Simulation summary

- spinel CdCr2S4 (Fd-3m): vdW-DF2 volume per atom 21 A^3/atom; vs measured: volume = 19.05 Å³/atom (diffraction)
- CsCl-type IrAl: PET-OMATPES (a learned potential that was trained on r²SCAN), at its own relaxed structure and not DFT's ΔE_f -1.1 eV/atom; vs measured: formation enthalpy = -185 kJ/mol (give or take 0.018, by direct synthesis calorimetry)
- Hg3AsS4Cl (P63mc): vdW-DF2 ΔE_f -0.2 eV/atom
- USi3 (Pm-3m): revPBE+D3 m_spin(U) 0.00 Bohr magnetons
- auricupride (Cu3Au): BLYP volume per atom 14 A^3/atom; vs measured: volume = 13.08 Å³/atom (diffraction)
- BaEr2ZnO5 (Pnma): DFT-r2SCAN optical dielectric constant 4.19
- YbFe2O4 (R-3m): r²SCAN+rVV10, corrected for spin-orbit coupling calculated band gap E_g 0.0 eV; vs measured: YbFe2O4 (R-3m): optical gap = 0.1 eV (approximate, linear extrapolation of absorption edge, epitaxial film on YSZ, optical absorption)
- MnAl2O4 spinel (Fd-3m): DFT-HSE06 calculated smallest direct band-gap energy E_g,dir 4.61 eV
- CeRh3 (Pm-3m): r²SCAN+rVV10 atomisation energy per atom 6.10 eV/atom
- fluorite CaF2: DFT-r2SCAN θ_D 516 K; vs measured: Debye temperature = 474 K (representative value)
- Dy2S3 (Pnma): r²SCANh lattice constant a 7.296 Å, lattice parameter b 3.873 Å, unit-cell parameter c 15.144 Å; vs measured: a = 7.284, b = 3.881, c = 15.143 Å (diffraction, on the paper's own axes)
- CoBr2 (P-3m1): PBE0 lattice constant a 3.770 Å, unit-cell parameter c 6.962 Å; vs measured: a = 3.728 Å (CdI2 type)